DFT results

Task: estimate the PBE result for MoW2Sn6 (space group C222).
Answer: ΔE<sub>f</sub> 0.41 eV atom⁻¹

Task: estimate the PET-MAD-S 1.6 (machine-learned potential) result for Cu<sub>2</sub>AgPt (space group Pmm2, no. 25).
Answer: volume 14.1 Å3/atom

Task: estimate the r2SCAN result for Bi<sub>4</sub>ZnMgO<sub>12</sub> (space group Pm, no. 6) (remark: doubtful).
Answer: harmonic mean of the directional hole effective masses 2.279 m_e

Q: What does WC give for the (110) surface plane of KCsF<sub>2</sub> (space group P4/mmm, no. 123) (11.4 Å film) (remark: doubtful: it includes the strain energy of another functional's geometry)?
A: The specific surface energy is 0.08 J/m2.

Task: estimate the PBEsol result for the (0001) surface plane of C40 tantalum disilicide (space group P6<sub>2</sub>22, no. 180) (6.6 Å film).
Answer: nearest-neighbor distance averaged over all atoms 2.586 Å, separation of the film's two opposite outermost atomic planes 4.508 Å and separation of the closest pair of atoms 2.536 Å

Task: estimate the PBEsol result for ZrTiNO (space group R3m).
Answer: ΔE<sub>f</sub> -2.28 eV atom⁻¹

Task: estimate the PBE result for the (11-20) surface of NiHI (space group P63/mmc) (11.1 Å film).
Answer: DOS within ~0.2 eV of E<sub>F</sub> 0.649 states/eV per atom

Task: estimate the PET-OMat-S (machine-learned potential) result for the neutral Va<sub>N</sub> defect (next to 4 Ga) in Ga<sub>4</sub>InN<sub>5</sub> (space group I-4, no. 82) (30-atom cell, from the pure elements).
Answer: formation energy E<sub>f</sub> 2.69 eV

Task: estimate the MACE-MPA-0 (machine-learned potential) result for elemental manganese (space group Fm-3m, no. 225).
Answer: volume 11.3 Å3/atom
Measurements on Mn (I-43m) find a volume of 12.20 Å³/atom (diffraction).

Q: What does PBEsol give for the (001) surface plane of rutile molybdenum(IV) oxide (6.7 Å film)?
A: The DOS within ~0.2 eV of E<sub>F</sub> is 0.233 states/eV per atom.

Q: What does r2SCAN+D3(BJ) give for the Bi<sub>Te</sub> defect in 1T-zirconium(IV) telluride (space group P-3m1, no. 164) (1 in 18)?
A: The unit-cell edge length a is 3.976 Å, the length of lattice vector c is 6.684 Å, the average bond length at the dopant site (3 nearest neighbors) is 2.992 Å and the change in cell volume per atom is -0.965 %.

Q: What does PBE0@PBE give for a 2D form of berndtite (stannic sulfide) (space group P-3m1, no. 164) (2 layers)?
A: The IP is 7.65 eV.
Measurements on SnS2 (P-3m1) find an ionisation energy of 6.44 eV (single crystal, 300 K, slight surface contamination, possible band bending, XPS).

Task: estimate the PBEsol result for the (010) surface of Ti2HfCN2 (space group Imm2) (8.7 Å film).
Answer: specific surface energy 1.61 J/m2

Q: What does PBEsol give for GeSeS (space group I2<sub>1</sub>2<sub>1</sub>2<sub>1</sub>, no. 24)?
A: The crystal density is 4.044 g/cc, the nearest-neighbor distance averaged over all atoms is 2.282 Å, the unit-cell edge length a is 5.586 Å, the b lattice parameter is 5.796 Å, the length of lattice vector c is 9.318 Å and the average nearest-neighbor distance around Se (CN = 2) is 2.367 Å.
Experiment gives GeSeS (α) a density of 4 g/cm³.

Task: estimate the PBE+D3(BJ) result for a sheet of ZrSeTe (space group R3m) (1 layer).
Answer: ΔE<sub>f</sub> -0.88 eV atom⁻¹

Q: What does LDA give for the (100) surface of TaNbSb2 (space group Imm2) (7.3 Å film)?
A: The nearest-neighbor distance averaged over all atoms is 2.739 Å, the separation of the film's two opposite outermost atomic planes is 6.035 Å and the separation of the closest pair of atoms is 2.622 Å.

Task: estimate the HSE06 result for the (010) surface of Al2B2As3Sb (space group Cm) (9.3 Å film).
Answer: calculated minimum direct energy gap 1.312 eV

Task: estimate the PBEsol result for the (100) surface of HfTiGe2Si2 (space group C2) (8.7 Å film).
Answer: specific surface energy 1.74 J/m2

Task: estimate the PBEsol result for NbTiHfN<sub>3</sub> (space group I4mm, no. 107).
Answer: DOS within ~0.4 eV of E<sub>F</sub> 0.353 states/eV per atom

Q: What does PW91 give for the (100) surface plane of AuScGe (space group P4/nmm, no. 129) (11.9 Å film)?
A: The calculated band-gap energy is 0.00 eV.

Q: What does PBE give for the (11-20) surface of rhombohedral CsGeCl3 (space group R3m) (11.6 Å film)?
A: The specific surface energy is 0.05 J/m2.

Task: estimate the PBEsol result for a 2D form of HgSbSeS<sub>2</sub>.
Answer: IP 5.83 eV

Q: What does PBEsol give for the neutral Va<sub>Ru</sub> defect in Al<sub>2</sub>RhRu (space group P4/mmm, no. 123) (32-atom cell)?
A: The mean outward relaxation of the nearest neighbours around the defect is -0.001 Å and the maximum host-atom displacement Δr<sub>max</sub> is 0.030 Å.

Task: estimate the HSE06 result for La<sub>4</sub>N<sub>3</sub>F<sub>3</sub> (space group P2/m, no. 10).
Answer: calculated band-gap energy 2.41 eV